First-principles data

crystal & space group & case & expt. & method & remark & result \\
\hline
Na$_2$PdS$_2$ & Cmc2$_1$ & - & - & hybrid DFT (HSE06) & - & calculated band gap 2.1 eV \\
CdMoF6 & R-3 & +1.6% biaxial strain in the (0001) plane & - & PBEsol+DMFT & - & largest lasting moment of a d shell in the paramagnet 1.868 μB; largest instantaneous moment of a d shell 2.091 μB \\
V$_2$Se$_3$ & C2/m & +1.6% uniaxial strain along [010] & - & r2SCAN+D3(BJ) & - & lattice constant a 12.95 Å; lattice constant b 3.248 Å; lattice constant c 11.31 Å; density 5.751 g/cm³; mean distance to the nearest neighbour 2.458 Å; shortest distance from Se to its first shell of neighbours 2.427 Å \\
LaNiAl & C2/m & - & - & r2SCAN+rVV10 & - & density of states within about 0.2 eV of the Fermi level 0.456 states/eV per atom \\
SrNiYTaO6 & F-43m & - & - & PBEsol+U & doubtful & hole mass (harmonic mean over directions) 0.646 m_e \\
MnFePdNi & Pmmm & - & - & MS2 & - & net moment 0.0 μB per atom \\
PtCoGeSi & Pm & on the lattice of PtPdGeSi & - & DFT (r2SCAN) & - & mean distance to the nearest neighbour 2.389 Å; mean distance from the Co site to its 10 nearest neighbours 2.661 Å \\
YRu & Pm$\bar{3}$m & -2.25% uniaxial strain along [111], other dimensions held & - & hybrid DFT (HSE06) & - & density of states within about 0.2 eV of the Fermi level 0.473 states/eV per atom; mean Fermi velocity 9.206 10⁵ m/s; energy relative to the unstrained cell 5.094 meV/atom; uniaxial stress, positive in tension -3.827 GPa \\
double perovskite Ba$_2$YNbO$_6$ & - & +0.8% biaxial strain in the (001) plane & unstrained Ba2YNbO6 (Fm-3m): band gap 3.8 eV (powder, diffuse reflectance) & HSE06@PBE & - & calculated smallest direct gap 4.821 eV \\
Mg$_2$Be$_4$Se$_3$Te$_3$ & P3m1 & on the lattice of Cd2Be4Se3Te3 & - & GW (G0W0@HSE06) & - & calculated smallest direct gap 2.707 eV \\
RbLiCdSe$_2$ & I$\bar{4}$m2 & - & - & DFT (LDA) & - & mean electron mass 0.16 electron masses \\
V$_6$CrRu & Cmmm & - & - & BEEF-vdW & - & density of states within about 0.2 eV of the Fermi level 1.113 states/eV per atom \\
ScCuAl4Ge2 & R-3m & +2.4% shear strain between [0001] and [11-20] & - & DFT (r2SCAN) & - & density of states within about 0.2 eV of the Fermi level 0.179 states/eV per atom; energy relative to the unstrained cell 2.056 meV/atom; shear stress 1.534 GPa \\
Sc$_3$GeN & Pm$\bar{3}$m & - & - & PET-OMat-S (machine-learned potential) & - & bulk modulus 107 GPa \\
PNO$_2$F$_6$ & C2/m & at 0.5 GPa & - & HSE06+D3 & - & lattice constant a 8.633 Å; lattice constant b 5.638 Å; lattice constant c 4.869 Å; density 2.677 g/cm³; mean distance to the nearest neighbour 1.464 Å; shortest distance from O to its first shell of neighbours 1.122 Å \\
ZrFe$_2$Ge & Fm$\bar{3}$m & - & - & DFT-PBEsol & - & lowest optical phonon at the zone centre (negative if imaginary) 207.0 cm⁻¹ \\
FePd$_2$Ni$_6$ & C2/m & - & - & PET-OMat-S (machine-learned potential) & - & lowest optical phonon at the zone centre (negative if imaginary) 130.3 cm⁻¹ \\
Co$_2$Ti$_3$Al$_3$ & Pmmm & on the lattice of Co2Cu3Al3 & - & hybrid DFT (HSE06) & - & density of states within about 0.2 eV of the Fermi level 0.340 states/eV per atom \\
MgCu2F8 & I422 & - & - & DFT-PBEsol & doubtful & mean electron mass 2.27 electron masses \\
TlAlPAs & I4$_1$md & on the lattice of ScAlPAs & - & TM & - & calculated band gap 0.0 eV \\
YbMn$_2$Pb$_2$ & I4/mmm & - & - & MACE-MPA-0 (machine-learned potential) & not the ground state & bulk modulus 50 GPa \\
Mo4PtNi & Pm & on the lattice of Ru4PtNi & - & DFT-PBEsol & - & density of states within about 0.4 eV of the Fermi level 0.796 states/eV per atom \\
SbGa$_3$Se$_4$Te$_2$ & Cm & +1.6% uniaxial strain along [100] & - & GLLB-SC & - & calculated smallest direct gap 1.969 eV \\
InGaWO$_6$ & P$\bar{3}$1c & - & - & DFT (LDA) & - & mean electron mass 1.24 electron masses \\
hafnium niobium tungsten nitride Hf4NbWN6 & Amm2, #38 & - & - & PET-OMat-S (machine-learned potential) & without LO-TO splitting & top optical phonon 640 cm⁻¹ \\
Li$_8$Se$_3$SO$_{16}$ & P2 & - & - & DFT-PBEsol & - & energy of formation -1.5 eV per atom \\
KAc$_2$OsSe$_6$ & Fm$\bar{3}$m & - & - & WC & - & density of states within about 0.2 eV of the Fermi level 1.013 states/eV per atom; spin polarisation near the Fermi level 5.94 %; largest spin moment on one atom 0.469 μB \\
zinc-blende BeS & F$\bar{4}$3m & +2% biaxial strain in the (001) plane, other dimensions held & - & RS-DDH & - & calculated smallest direct gap 6.920 eV \\
SrScAgTe3 & C2/m & - & - & DFT (r2SCAN) & - & mean electron mass 0.47 electron masses \\
YbCu2 & Fd-3m & - & - & PET-OMat-S (machine-learned potential) & without LO-TO splitting & top optical phonon 236 cm⁻¹ \\
As2SSe2 & R-3m & +2.4% uniaxial strain along [11-20], other dimensions held & - & HSE06+D3 & - & calculated smallest direct gap 0.910 eV; hole mass (harmonic mean over directions) 0.399 m_e; energy relative to the unstrained cell 4.714 meV/atom; uniaxial stress, positive in tension 2.917 GPa \\
TeO2 & Ima2 & +1.5% shear strain between [001] and [100] & unstrained TeO2 (alpha-TeO2 (paratellurite), P41212): smallest direct gap 3.79 eV (powder, diffuse reflectance spectroscopy) & MS-B86bl & - & calculated smallest direct gap 3.053 eV \\